First-principles data

According to r2SCAN+rVV10, monoclinic GeP (space group C2/m) has a ΔHf of -0.02 eV atom⁻¹. In the lab, GeP (C2/m) shows a formation enthalpy of -21 kJ/mol (298.15 K). At the GGA-PBEsol level, K₂Mo₂O₇ (space group P1̄, #2) shows a ΔHf of -2.12 eV atom⁻¹. At the rev-vdW-DF2 level, Na₃Si₁₇ (space group Fd3̄m, #227) shows a ΔHf of 0.01 eV atom⁻¹. According to vdW-DF2, WCl₄ (space group C2/m, #12) has a ΔHf of -1.10 eV atom⁻¹. Experiment gives WCl4 (C2/m) a formation enthalpy of -443.1 kJ/mol (298 K). At the r²SCAN level, C40 VSi₂ shows a ΔHf of -0.46 eV atom⁻¹. In the lab, VSi2 (P6422) shows a formation enthalpy of -112.4 kJ/mol (powder, high-temperature calorimetry). At the PBE+D3 level, rutile (TiO₂) shows a ΔHf of -3.05 eV atom⁻¹. Measurements on TiO2 (P42/mnm) find a formation enthalpy of -218 kcal/mol (rutile, 298 K). At the r2SCAN0 level, cubic GeTe (space group Fm3̄m, #225) shows a ΔHf of 0.05 eV atom⁻¹. Measurements on GeTe (R3m) find a formation enthalpy of -32.64 kJ/mol (298 K). At the optB88-vdW level, RbPb₂Cl₅ (space group P2₁/c, #14) shows a ΔHf of -1.64 eV atom⁻¹.